Calculations on Hf2 Si4 Ti1 Zr1 (Pm, no. 6) (+1.5% biaxial strain in the (100) plane) with GGA-PBE yield a density of states within about 0.2 eV of the Fermi level of 0.249 states/eV per atom.
With GGA-PBEsol, we obtain for Ba2 O6 Ru1 Ti1 (P4/mmm, no. 123) (-1.5% biaxial strain in the (001) plane) a density of states within about 0.2 eV of the Fermi level of 0.365 states/eV per atom, an energy relative to the unstrained cell of 7.161 meV/atom and a mean in-plane stress, positive in tension of -5.897 GPa.
With GGA-PBE, we obtain for In2AlP3 (P-3m1) a density of states within about 0.2 eV of the Fermi level of 0.480 states/eV per atom.
With revTPSS, we obtain for Co1 Ir1 Ru1 Ta1 (Pmmm, no. 47) (-0.5% biaxial strain in the (100) plane) a density of states within about 0.2 eV of the Fermi level of 0.799 states/eV per atom and a mean Fermi velocity of 4.039 10⁵ m/s.
Calculations on 3R-tantalum disulfide with DFT-LDA yield a density of states within about 0.2 eV of the Fermi level of 0.732 states/eV per atom, a mean Fermi velocity of 2.901 10⁵ m/s, a shear modulus (Hill average) of 39.10 GPa, a Young's modulus (Hill average) of 98.06 GPa, an elastic constant C11 of 218.0 GPa and an elastic constant C12 of 72.21 GPa.
Calculations on alpha′-Ag3In (Pm-3m, no. 221) (at 15 GPa) with GGA-PBE (remark: doubtful) yield a density of states within about 0.2 eV of the Fermi level of 0.275 states/eV per atom.
Calculations on RuCuAl (I4mm) with LAK yield a density of states within about 0.2 eV of the Fermi level of 0.958 states/eV per atom and a mean Fermi velocity of 3.010 10⁵ m/s.
With DFT-LDA, we obtain for NiAs-type nickel(II) telluride (-0.5% biaxial strain in the (0001) plane) a density of states within about 0.2 eV of the Fermi level of 0.601 states/eV per atom, an energy relative to the unstrained cell of 0.508 meV/atom and a mean in-plane stress, positive in tension of -0.983 GPa.
Calculations on Co1 Rh1 (R-3m, no. 166) (at 3 GPa) with rSCAN yield a density of states within about 0.2 eV of the Fermi level of 1.053 states/eV per atom, a mean Fermi velocity of 4.166 10⁵ m/s, a spin polarisation near the Fermi level of -60.88 % and a largest spin moment on one atom of 2.094 μB.
Calculations on Mo1 N2 W1 (P3m1, no. 156) (-4.5% biaxial strain in the (0001) plane, other dimensions held) with GGA-PBEsol yield a density of states within about 0.2 eV of the Fermi level of 0.565 states/eV per atom, an energy relative to the unstrained cell of 97.99 meV/atom and a mean in-plane stress, positive in tension of -33.30 GPa.
With GGA-PBE, we obtain for Y3TiO6 (Cm) a density of states within about 0.2 eV of the Fermi level of 0.261 states/eV per atom, a spin polarisation near the Fermi level of 67.79 % and a largest spin moment on one atom of 0.442 μB.
Calculations on Hf1 N5 V2 Zr2 (R-3m, no. 166) with WC yield a density of states within about 0.2 eV of the Fermi level of 0.505 states/eV per atom.
Calculations on CoNiAu2Sn4 (C2/m) with GGA-PBEsol yield a density of states within about 0.2 eV of the Fermi level of 0.513 states/eV per atom.
Calculations on C1 Pb1 Si1 Sn1 (R3m, no. 160) (+1.5% shear strain between [1-100] and [0001]) with r²SCAN+rVV10 yield a density of states within about 0.2 eV of the Fermi level of 0.339 states/eV per atom, a mean Fermi velocity of 8.522 10⁵ m/s, an energy relative to the unstrained cell of -0.119 meV/atom and a shear stress of -0.091 GPa.
Calculations on white tin (tin) (-1.6% uniaxial strain along [110]) with PBE+D3(BJ) yield a density of states within about 0.2 eV of the Fermi level of 0.466 states/eV per atom, a mean Fermi velocity of 12.86 10⁵ m/s, an energy relative to the unstrained cell of 1.736 meV/atom and a uniaxial stress, positive in tension of -1.182 GPa.
With r²SCAN, we obtain for body-centered cubic sodium a density of states within about 0.2 eV of the Fermi level of 0.450 states/eV per atom and a mean Fermi velocity of 11.10 10⁵ m/s.
With GGA-PBEsol, we obtain for Hf1 N4 Zr3 (Cmmm, no. 65) (+1.12% shear strain between [100] and [001]) a density of states within about 0.2 eV of the Fermi level of 0.331 states/eV per atom, an energy relative to the unstrained cell of 1.105 meV/atom and a shear stress of 2.720 GPa.
Calculations on cubic perovskite SRO (at 6 GPa) with GGA-PBEsol (remark: not the ground state) yield a density of states within about 0.2 eV of the Fermi level of 0.643 states/eV per atom, a spin polarisation near the Fermi level of 9.20 % and a largest spin moment on one atom of 0.809 μB. Experimentally, SrRuO3 (Pnma) at ambient pressure has an ordered moment of 1.4 μB (for Ru, neutron powder diffraction).
Calculations on TaTiS4 (P-6m2) with revPBE yield a density of states within about 0.2 eV of the Fermi level of 0.483 states/eV per atom.
Calculations on Al1 Mo1 Ti1 W1 (F-43m, no. 216) with GGA-PBE yield a density of states within about 0.2 eV of the Fermi level of 1.068 states/eV per atom, a mean Fermi velocity of 2.410 10⁵ m/s, a Drude plasma energy (mean over directions) of 3.544 eV and a resistivity times mean free path, ρλ (mean over directions) of 12.11 10⁻¹⁶ Ω m².
Calculations on RuPtO4 (Cmmm) (+1.5% uniaxial strain along [010], other dimensions held) with GGA-PBEsol yield a density of states within about 0.2 eV of the Fermi level of 0.627 states/eV per atom, an energy relative to the unstrained cell of 3.154 meV/atom and a uniaxial stress, positive in tension of 6.725 GPa.
With GGA-PBE, we obtain for Ni1 Pd1 Sn2 (Pmc2_1, no. 26) (-3% uniaxial strain along [010]) a density of states within about 0.2 eV of the Fermi level of 0.297 states/eV per atom.
With r²SCAN, we obtain for Al2 O6 Pb1 Sr1 (P4/mmm, no. 123) a density of states within about 0.2 eV of the Fermi level of 0.512 states/eV per atom.
With GGA-PBE, we obtain for Fe5 Ni1 (Cmmm, no. 65) (+2.25% shear strain between [100] and [010]) a density of states within about 0.2 eV of the Fermi level of 0.946 states/eV per atom, a spin polarisation near the Fermi level of -42.78 %, a largest spin moment on one atom of 2.705 μB, an energy relative to the unstrained cell of 1.042 meV/atom and a shear stress of 1.225 GPa.
Calculations on Eu1 O4 Sr1 V1 (I4mm, no. 107) (+2% uniaxial strain along [100]) with GGA-PBEsol (remark: doubtful) yield a density of states within about 0.2 eV of the Fermi level of 0.798 states/eV per atom and a spin polarisation near the Fermi level of 91.95 %.
With GGA-PBEsol, we obtain for C4 Nb2 V1 W1 (Pmm2, no. 25) a density of states within about 0.2 eV of the Fermi level of 0.674 states/eV per atom.
With GGA-PBEsol, we obtain for Fe1 Mn2 Ni3 (Pmmm, no. 47) (+4.5% shear strain between [010] and [100]) a density of states within about 0.2 eV of the Fermi level of 0.996 states/eV per atom, a spin polarisation near the Fermi level of -22.55 %, a largest spin moment on one atom of 3.268 μB, an energy relative to the unstrained cell of 8.621 meV/atom and a shear stress of 5.356 GPa.
Calculations on Ge2 Ni1 Pt2 (Amm2, no. 38) (at 2.5 GPa) with GGA-PBEsol yield a density of states within about 0.2 eV of the Fermi level of 0.414 states/eV per atom.
With GGA-PBEsol, we obtain for NiCuAl2 (Imm2) (-0.5% uniaxial strain along [001]) a density of states within about 0.2 eV of the Fermi level of 0.379 states/eV per atom, a mean Fermi velocity of 6.692 10⁵ m/s and an energy relative to the unstrained cell of 0.205 meV/atom.
With r²SCAN, we obtain for rock-salt VN (Fm-3m) a density of states within about 0.2 eV of the Fermi level of 0.830 states/eV per atom and a mean Fermi velocity of 4.438 10⁵ m/s.
With revPBE, we obtain for C2 Nb1 Ta1 (P4/mmm, no. 123) a density of states within about 0.2 eV of the Fermi level of 0.344 states/eV per atom and a mean Fermi velocity of 8.495 10⁵ m/s.
With WC, we obtain for Zr2Ti3N5 (C2/m) (+2.4% uniaxial strain along [001]) a density of states within about 0.2 eV of the Fermi level of 0.425 states/eV per atom.